Simulation summary

We ran GGA-PBEsol on WP2 in Cmc21 (+2.25% shear strain between [100] and [010]) and found that its theoretical band gap is 0.00 eV. As measured, unstrained WP2 (Cmc21) has a band gap of 0 eV (a metal, no gap).
When ordered TlBr₀.₅Cl₀.₅ in P4/mmm is calculated with GW (G₀W₀@LDA), the theoretical band gap is 2.85 eV.
When antiperovskite Ni₂Fe₂N in P4/mmm is calculated with LDA, the theoretical band gap is 0.00 eV.
When BaZnAsF in P4/nmm (uniaxial ε_[100] = -2.4%, ε⊥ = 0) is calculated with GGA-PBEsol, the theoretical band gap is 0.18 eV.
When Ni₅AuZn₆ in Pmmm (uniaxially strained by +0.5% along [100]) is calculated with r²SCAN, the theoretical band gap is 0.00 eV.
We ran PBEsol0 on GeSi₃C₃Sn in C2 (+4.5% (001) biaxial strain, out-of-plane dimension fixed) (remark: doubtful: the step to a band edge, which was taken from another method's bands, may not hold here) and found that its theoretical band gap is 1.62 eV.
We ran HSE06@PBE on ordered In₀.₅Ga₀.₅N in P3m1 (biaxially strained by +2% in the (0001) plane) and found that its theoretical band gap is 1.08 eV. Experiment gives In0.5Ga0.5N (alloy, wurtzite, P63mc) a band gap of 1.75 eV (film, 295 K, optical absorption).
When In₂Ga₃AlP₆ in P3m1 is calculated with GGA-PBEsol, the theoretical band gap is 0.65 eV.